DFT results

Sr2H3I in P-3m1, -2% uniaxial strain along [1-100]
functional: PET-OMat-S (machine-learned potential)
E_strained − E_unstrained: 1.185 meV atom⁻¹
longitudinal stress in uniaxial tension (+) or compression (−): -1.078 GPa

ZrPtS4 in P2/c, #13, under 4 GPa
functional: PBE+D3(BJ)
directionally averaged hole effective mass (harmonic mean): 0.453 m_e

ordered MgGe0.5Si0.5O3 in R3, #146
functional: r2SCAN
average volume per atom: 9.2 A^3/atom

Au8O3S in P-42m, #111, ε_biax = -0.8% in the (001) plane
functional: PBEsol
theoretical lowest direct band-gap energy E_dir: 0.361 eV

ZrPtS2Se2 in P-3m1, #164, +2.25% [1-100]/[11-20] shear strain
functional: optB88-vdW
density of electronic states g(E) within roughly 0.4 eV on either side of the Fermi level: 0.152 states/eV per atom

niobium iron antimonide in F-43m, #216, +4.5% [001]/[110] shear strain
functional: r2SCAN
lowest optical-branch frequency at the BZ center (negative for an imaginary mode): 206.0 cm-1

thortveitite-type indium disilicate
functional: PET-OMat-S (machine-learned potential)
average volume per atom: 12.4 A^3/atom
lab value: volume = 11.89 Å³/atom (300 K, diffraction)

ordered Si0.5Ge0.5 in P3m1, #156, under 1 GPa
functional: GFN1-xTB (tight binding)
theoretical Eg: 0.29 eV
lab value: Si0.5Ge0.5 (alloy, amorphous): optical gap = 1.45 eV (film, hydrogenated a-Si,Ge:H, about 50 at.% Ge, glow discharge, Tauc plot)

TiSiC2 in P3m1, -3% uniaxial strain along [0001]
functional: MACE-MPA-0 (machine-learned potential)
average volume per atom: 11.8 A^3/atom

trigonal tellurium
functional: LDA
remark: doubtful: it includes the strain energy of another functional's geometry
relative total energy (P3121 phase taken as zero): -0.03 meV atom⁻¹

wurtzite indium(III) nitride
functional: PBEsol
remark: doubtful
elastic modulus C44: 46.74 GPa
isotropic Poisson ratio (VRH): 0.327
Vickers hardness (empirical model): 7.974 GPa
aggregate compressional wave velocity VP: 5.456 km s⁻¹
polycrystalline shear wave velocity: 2.766 km s⁻¹
Debye temperature (elastic): 370.2 K
lab value: Vickers hardness = 11.2 GPa, Debye temperature = 660 K (wurtzite, calorimetric, calorimetry); InN (P63mc): C44 = 55 GPa (film, grazing-incidence inelastic x-ray scattering)

YGaP2 in P3m1, #156
functional: PBEsol
directionally averaged hole effective mass (harmonic mean): 1.280 m_e

PbB2SiO6 in R-3, #148
functional: r2SCAN
theoretical Eg: 4.89 eV

RuCo2NiSi8 in R3m, #160, -4.5% strain applied along the [11-20] axis
functional: r2SCAN
average volume per atom: 13.0 A^3/atom

germanium monosulfide, sheet, in-plane strain: +1%, biaxial
functional: PBE
lowest optical-branch frequency at the BZ center (negative for an imaginary mode): 88.12 cm-1

PbCu2S2 in I4/mmm, #139
functional: r2SCAN
average volume per atom: 17.9 A^3/atom

SnGeS2 in Pmc21
functional: HSE06
theoretical Eg: 1.43 eV

YGe2SbTe5 in P3m1, #156, same cell size and shape as ScGe2SbTe5
functional: rVV10
theoretical lowest direct band-gap energy E_dir: 0.535 eV

Heusler MgNi2In, ε_biax = -1.5% in the (001) plane
functional: PBE
density: 7.232 g/cm³
mean nearest-neighbor separation: 2.675 angstrom
minimum distance from In to its nearest neighbors: 2.675 angstrom
distance from indium to the furthest atom in its first coordination sphere: 2.675 angstrom
strain perpendicular to the (001) plane: 2.466 %

ordered GeSe0.75Te0.25 in Pm, #6, ε_biax = -2.4% in the (001) plane
functional: r2SCAN+rVV10
distance from tellurium to the furthest atom in its first coordination sphere: 2.787 angstrom
strain perpendicular to the (001) plane: 1.220 %

LaLuAl2O6 in P4/mmm, #123, under 2 GPa
functional: PBE
average volume per atom: 10.4 A^3/atom

TiCrC2 in R-3m, #166, -3.6% strain applied along the [0001] axis
functional: WC
theoretical Eg: 0.00 eV

NaLuTi2O6 in Amm2, #38, under 5 GPa
functional: WC
average volume per atom: 11.1 A^3/atom

CaCl2 in P42/mnm
functional: r2SCAN
average volume per atom: 28.5 A^3/atom
lab value: CaCl2 (Pnnm): volume = 28.09 Å³/atom (diffraction)